DFT results

Calculations on TeO2 (Pnma) with HSE06 yield a calculated least direct gap of 4.37 eV, a calculated band gap with spin-orbit coupling of 4.20 eV and a calculated least direct gap with spin-orbit coupling of 4.33 eV. In the lab, TeO2 (alpha-TeO2 (paratellurite), P41212) shows a smallest direct gap of 3.79 eV (powder, diffuse reflectance spectroscopy). In the lab, TeO2 (amorphous) shows an optical gap of 3.44 eV. With r2SCAN+U, we obtain for Cs3NpF7 (Cm) a volume of 24.5 Å³/atom. With r2SCAN, we obtain for Ca2Rh3Si (R-3m) an energy of formation of -0.74 eV/atom. Calculations on Ba2Cu3RhF12 (R-3m) with r2SCAN+U yield a volume of 14.5 Å³/atom. Calculations on MnGe2Te2F2 (P-4m2) with r2SCAN yield an energy above hull of 435 meV/atom, a cohesive energy of 3.31 eV/atom, a density of 5.61 g/cm³ and a formation energy with spin-orbit coupling of -0.837 eV/atom. Calculations on TiVO4 (P2_1/c) with r2SCAN+U yield a hole mass (at 3° from c) of 4.2 m_e, a hole mass (along b) of 5.7 m_e and a hole mass (at 3° from the normal to the bc plane) of 40 m_e. With r2SCAN, we obtain for La2B3C2 (Cmmm) a volume of 14.1 Å³/atom. With r2SCAN+rVV10, we obtain for GeOF2 (Pnna) an electrons per atom (filled shells, Ge 4s) of 0.5, a band centre from the valence band top (filled shells, Ge 4s) of -6.78 eV, an electrons per atom (filled shells, Ge 4p) of 0.8, a band centre from the valence band top (filled shells, Ge 4p) of -3.65 eV, an electrons per atom (filled shells, O 2p) of 5.0 and a band centre from the valence band top (filled shells, O 2p) of -1.68 eV.